Simulation summary

Crystal; Symmetry; Case; Theory; Result; lab value
Ba3InAs3; Pnma; (100) surface; r2SCAN+rVV10; surface energy 0.45 J/m²; -
ZnSc2S4; Fd-3m; -; DFT-r2SCAN; "lattice thermal conductivity in its best direction at 300 K by the Boltzmann equation in r2SCAN 9.05 W/(m K); rise in the lattice thermal conductivity in r2SCAN at 300 K with one isotope of each element 1.02 %"; -
ScCuIn2; Cmcm; gap: HSE06, wavelength: 365, period: 100, width: 30, height: 150; PBEsol, with independent particles; "film's refractive index n at 365 nm 2.58; film's extinction coefficient k at 365 nm 3.38"; -
MnAlSn; P4/nmm; -; DFT-r2SCAN; magnetic moment 0.00 μB per atom; -
BaMn(AsO4)2; C2/m; -; r2SCAN+U; "free path beyond which half of the heat is carried at 300 K by the Boltzmann equation in r2SCAN+U 3.0 nm; share of the heat-carrying phonons' scattering that is by four-phonon collisions at 300 K by the Boltzmann equation in r2SCAN+U 20.0 %"; -
pyrochlore Bi2Ru2O7; -; -; DFT-r2SCAN; "density 8.82 g/cm³; energy above competing phases 8 meV/atom; cohesive energy 4.59 eV/atom; states at Fermi level 0.24 per eV per atom"; -
zircon-type LuVO4; I41/amd; -; r2SCAN+D4; "density 6.34 g/cm³; energy above competing phases -195 meV/atom"; density = 6.23 g/cm³ (zircon type)
wurtzite ZnS; P63mc; (11-20) surface; DFT-r2SCAN; ionization energy 6.37 eV; ZnS (phase not stated): ionisation energy = 7.5 eV
La3CoZn; C2/m; -; DFT-r2SCAN; bulk modulus 39 GPa; -
ScMn2; Cmcm; -; DFT-r2SCAN; "density 5.12 g/cm³; energy above competing phases 7 meV/atom; cohesive energy 3.63 eV/atom; states at Fermi level 0.76 per eV per atom"; -
WMo4; C2/m; -; DFT-r2SCAN; formation energy 0.00 eV per atom; -
La2Sn2O7; Fd-3m; -; DFT-r2SCAN; "lattice thermal conductivity along a at 300 K by the Boltzmann equation in r2SCAN 7.32 W/(m K); lattice thermal conductivity along b at 300 K by the Boltzmann equation in r2SCAN 7.32 W/(m K); lattice thermal conductivity along c at 300 K by the Boltzmann equation in r2SCAN 7.32 W/(m K); free path beyond which half of the heat is carried at 300 K by the Boltzmann equation in r2SCAN 126.3 nm; mean lattice thermal conductivity with one isotope of each element at 300 K by the Boltzmann equation in r2SCAN 7.34 W/(m K); share of the heat-carrying phonons' scattering that is by four-phonon collisions at 300 K by the Boltzmann equation in r2SCAN 6.0 %"; -
MgHgS2; P-4m2; temperature: 300, mass of: Hg, mass: 69.7; Boltzmann equation in r2SCAN+rVV10, with Hg's mass set to 69.7; "share of the lattice thermal conductivity that is tunnelling between modes at 300 K by the Boltzmann equation in r2SCAN, with one element's mass changed 5.42 %; share of the heat-carrying phonons' scattering that is by four-phonon collisions at 300 K by the Boltzmann equation in r2SCAN, with one element's mass changed 35.8 %; free path beyond which half of the heat is carried at 300 K by the Boltzmann equation in r2SCAN, with one element's mass changed 9.4 nm; lattice thermal conductivity along a at 300 K by the Boltzmann equation in r2SCAN, with one element's mass changed 3.21 W/(m K); lattice thermal conductivity along b at 300 K by the Boltzmann equation in r2SCAN, with one element's mass changed 3.21 W/(m K); lattice thermal conductivity along c at 300 K by the Boltzmann equation in r2SCAN, with one element's mass changed 1.91 W/(m K)"; -
scheelite-type CaMoO4; I41/a; -; DFT-HSE06; computed least direct gap 4.87 eV; band gap = 3.87 eV (powder, optical band gap)
Li2SnS3; C2/c; -; DFT-r2SCAN; bulk modulus 46 GPa; -
Hf3N; R-3c; -; DFT-r2SCAN; volume 17.3 Å³ per atom; -
Mg3Nb2O8; C2/m; -; DFT-HSE06; "computed least direct gap 6.07 eV; computed band gap with spin-orbit coupling 5.93 eV"; -
sodalite-type Ca4Al6O13; -; -; r2SCAN+rVV10; "shear modulus 34 GPa; Young's modulus 93 GPa"; -
ZnTa2O6; Imm2; -; the Bethe-Salpeter equation (on r2SCAN's bands); "binding energy of the lowest singlet exciton by the Bethe-Salpeter equation 0.415 eV; height of the lowest singlet exciton above the lowest triplet 8.1 meV; best-polarised oscillator strength of the first bright exciton 0.5 per nm³; total oscillator strength of the first bright exciton 0.18 per nm³; separation of the lowest singlet from the first that isn't dark 0.000 meV; height of the first bright exciton above the lowest singlet 230 meV"; -
double perovskite Ba2ScTaO6(100) surface; Fm-3m; -; DFT-r2SCAN; surface energy 1.23 J/m²; -
MgTeO4; P2/c; -; DFT-HSE06; formation energy -1.62 eV per atom; -
Sr3P4; Fdd2; -; DFT-HSE06; computed band gap 1.51 eV; -
Sc2Ni3; Cmce; -; DFT-r2SCAN; "shear modulus 37 GPa; Young's modulus 100 GPa"; -
Ta3MnFe8; R3m; (10-11) surface; DFT-r2SCAN; surface energy 2.73 J/m²; -
Nb2InC MAX phase(10-10) surface; P63/mmc; -; DFT-r2SCAN; surface energy 1.82 J/m²; -
SrAg2Sn2(104) surface; I4/mmm; -; r2SCAN+rVV10; surface energy 0.87 J/m²; -
Zn3Te2Se; Cc; -; r2SCAN+rVV10; "density 5.62 g/cm³; energy above competing phases 13 meV/atom; cohesive energy 2.75 eV/atom"; -
ThSbSe; P4/nmm; -; r2SCAN+rVV10; volume 26.6 Å³ per atom; -
Sr7HfN6; Pbcn; -; DFT-r2SCAN; formation energy -0.96 eV per atom; -
Li2AgIn; F-43m; -; DFT-r2SCAN; formation energy -0.31 eV per atom; -
LaTa7O19; P-6c2; -; r2SCANh, of the electrons alone, at long wavelengths; "birefringence 0.064; refractive index 2.200"; -
ZnInAsSe; Pmn21; donors: 5, acceptors: 5, bias: 0.3; HSE06 with spin-orbit coupling; "computed excess of its least direct gap over that gap 0.00 eV; density-of-states mass of the n side's electrons 0.11 mₑ"; -